spinel Zn2SnO4 (Fd-3m): calculated and measured properties

Highest zone-center phonon (calculated without LO-TO splitting): calculated: PBEsol+U+SOC 683.8 cm⁻¹; AM05 671 cm⁻¹; MACE-MPA-0 (machine-learned potential) 625.4 cm⁻¹; DFT-r2SCAN 701.6 cm⁻¹; DFT-PBEsol 670.5 cm⁻¹ | experiment: 667 cm⁻¹ (inverse spinel, ceramic, 300 K, Raman spectroscopy)